Simulation summary

Q: What does PET-MAD-S 1.6 (machine-learned potential) give for Cd2Ge2Sb3P (C2)?
A: The volume per atom is 29.0 Å^3/atom.

Q: What does HSE give for Nb3Ru4In (R-3m)?
A: The volume per atom is 15.6 Å^3/atom.

Task: estimate the r²SCAN result for orthorhombic NiAgCuAl intermetallic (#47).
Answer: volume per atom 13.1 Å^3/atom

Q: What does PET-OMat-S (machine-learned potential) give for Hf3TiFe2 (Amm2)?
A: The volume per atom is 16.8 Å^3/atom.

Task: estimate the HSE result for tetragonal lutetium bismuth oxide (LuBiO4) (#141).
Answer: volume per atom 15.1 Å^3/atom

Task: estimate the r²SCAN result for trigonal zirconium niobium gallium carbide (Zr3NbGa2C2) (#156).
Answer: volume per atom 16.3 Å^3/atom

Q: What does r²SCAN give for trigonal Pd7Ge2Si2 (#156)?
A: The volume per atom is 16.0 Å^3/atom.

Task: estimate the BEEF-vdW result for tetragonal rubidium magnesium hydride (Rb2MgH4) (#139).
Answer: volume per atom 18.2 Å^3/atom

Q: What does rVV10 give for triclinic C48H26N20 (#2) (1.5 GPa)?
A: The volume per atom is 9.8 Å^3/atom.
Experimentally, C48H26N20 (P-1) at ambient pressure has a volume of 10.90 Å³/atom (200 K, diffraction).

Q: What does rev-vdW-DF2 give for W2MoS4Te2 (P3m1)?
A: The volume per atom is 20.8 Å^3/atom.

Task: estimate the r²SCAN result for orthorhombic In7N2PAs4 (#44) (1.5 GPa).
Answer: volume per atom 23.3 Å^3/atom

Task: estimate the SevenNet-0 (machine-learned potential) result for CrPt2 (Cmcm).
Answer: volume per atom 14.6 Å^3/atom